First-principles data

| compound | symmetry | case | method | remark | result | measured |
|---|---|---|---|---|---|---|
| InAl3S4 | P63mc | +1% biaxial strain in the (0001) plane | N12-SX | - | calculated minimum vertical band gap 3.248 eV | - |
| plutonium dodecaboride (PuB₁₂) | Fm-3m | +2% axial strain in the [001] direction | HSE12s | - | average DOS within approximately ±0.4 eV of the Fermi level 0.085 states/eV per atom; spin polarization near the Fermi level 8.93 %; maximum site-projected spin moment 4.483 Bohr magnetons | - |
| CuCoWNb | Pmm2 | - | PBEsol | - | cell volume per atom 13.5 Å^3/atom | - |
| PtAl₂Fe₉ | P-3m1 | in the Fe₉Al₂In lattice | PBEsol | - | mean NN distance 2.566 Å; average of the 12 shortest interatomic distances from the Pt site 2.597 Å | - |
| AlB5N5P | P-6m2 | - | r2SCAN0 | - | calculated minimum vertical band gap 2.668 eV | - |
| carbon disulphide (CS₂) | P4₂/mnm | external pressure of 4.5 GPa | HSE06+D3 | - | calculated minimum vertical band gap 3.197 eV | - |
| AuPd₃Cr | C2/c | nonmagnetic calculation | PBEsol | - | a 4.735 Å; unit cell dimension b 13.59 Å; unit cell dimension c 4.736 Å; ρ_calc 13.18 g/cm³; mean NN distance 2.657 Å | - |
| TaPtS2Se2 | Pm | - | OFR2 | doubtful: it includes the strain energy of another functional's geometry | E_form -0.64 eV per atom | - |
| Gd2S3-type Y2O3 | Pnma | -1% uniaxial strain along [010] | PET-OMat-S (machine-learned potential) | - | total energy per atom referenced to zero strain 1.185 meV/atom; longitudinal stress in uniaxial tension (+) or compression (−) -2.895 GPa | - |
| Ni₇Ti | P-6m2 | - | PET-OMat-S (machine-learned potential) | - | second-order elastic constant C44 59.79 GPa; ν_VRH 0.331; longitudinal wave velocity of the polycrystalline aggregate 5.864 km s⁻¹; transverse sound velocity v_t of the polycrystalline aggregate 2.949 km s⁻¹; Debye temperature from elastic constants 439.9 K | - |
| Sn₃Nb₂SSe₉ | P3m1 | - | rev-vdW-DF2 | - | cell volume per atom 24.0 Å^3/atom | - |
| BaGe3Te4 | Pm | +0.75% biaxial strain in the (100) plane | B3LYP | - | calculated minimum vertical band gap 1.443 eV | - |
| NpLi₃S₄ | Pmmm | - | HSE06 | - | calculated bandgap energy 0.00 eV | - |
| ordered Li₂PdGa₀.₅Al₀.₅ | P-6m2 | - | PBEsol | - | cell volume per atom 15.7 Å^3/atom | - |
| NiTa₃W₂ | P4/mmm | +4.5% [001]/[100] shear strain | r2SCAN | - | average DOS within approximately ±0.2 eV of the Fermi level 0.881 states/eV per atom; total energy per atom referenced to zero strain 7.066 meV/atom; shear component of the stress tensor 3.197 GPa | - |
| Zn₄PdU | F-43m | - | r2SCAN | - | cell volume per atom 16.8 Å^3/atom | - |
| InRu₂Ta | Fm-3m | - | r2SCAN | - | cell volume per atom 15.8 Å^3/atom | - |
| magnesium pyrovanadate (Mg₂V₂O₇) | P-1 | -1% axial strain in the [010] direction | HSE06 | - | cell volume per atom 12.1 Å^3/atom | unstrained Mg2V2O7 (P-1): volume = 12.13 Å³/atom (diffraction) |
| ordered Sc₀.₃₇₅Ga₀.₁₂₅Al₀.₅N | Cm | ε_biax = -2% in the (010) plane | HSE06 | - | a 20.62 Å; unit cell dimension b 3.322 Å; unit cell dimension c 5.639 Å; ρ_calc 3.794 g/cm³; mean NN distance 1.915 Å; d_min(Ga–first shell) 1.894 Å | - |
| CH₅NS₂ | Pc | external pressure of 4 GPa | rVV10 | - | cell volume per atom 10.8 Å^3/atom | - |
| Bi₂PbGa | Fm-3m | - | LAK | doubtful | average DOS within approximately ±0.2 eV of the Fermi level 0.692 states/eV per atom; Fermi velocity averaged over the Fermi surface 9.089 10⁵ m/s | - |
| InNi₈Ca₃ | R3m | external pressure of 10 GPa | SG4 | - | cell volume per atom 13.4 Å^3/atom | - |
| VHfZr₄N₆ | C2/m | - | PBEsol | without LO-TO splitting | top zone-centre optical mode 764 cm-1 | - |
| Sr3Fe2O4F2 | I4/mmm | - | HSE06 | - | net magnetization 0.73 μ_B/atom | - |
| TaYNiSrO₆ | F-43m | - | PBEsol | - | calculated bandgap energy 0.99 eV | - |
| HfTi2C2 | P63/mmc | - | PBEsol | - | calculated bandgap energy 0.00 eV | - |
| AlGaFe | I4mm | external pressure of 4 GPa | r2SCAN+rVV10 | - | calculated bandgap energy 0.25 eV | - |
| ZnAgSc₂ | Pmma | ε_biax = +1.5% in the (001) plane | PBEsol | - | average DOS within approximately ±0.2 eV of the Fermi level 0.895 states/eV per atom; total energy per atom referenced to zero strain 3.895 meV/atom; mean in-plane stress (negative in compression) 2.204 GPa | - |
| Hg₂Ca₃As₄ | C2/m | - | PET-OMat-S (machine-learned potential) | - | lowest ω_opt(Γ) (< 0 if imaginary) 40.92 cm-1 | - |
| FeCdC₂O₆ | R-3 | AFM, alternating (10-10) planes | r2SCAN | - | ρ_calc 4.544 g/cm³; mean NN distance 1.465 Å | - |
| ZrSnO₃ | Amm2 | - | vdW-DF | - | hole conductivity effective mass (directional harmonic mean) 0.628 m0 | - |
| Al₂GaBN₄ | Imm2 | - | mTASK | - | effective mass of electrons 0.30 m0 | - |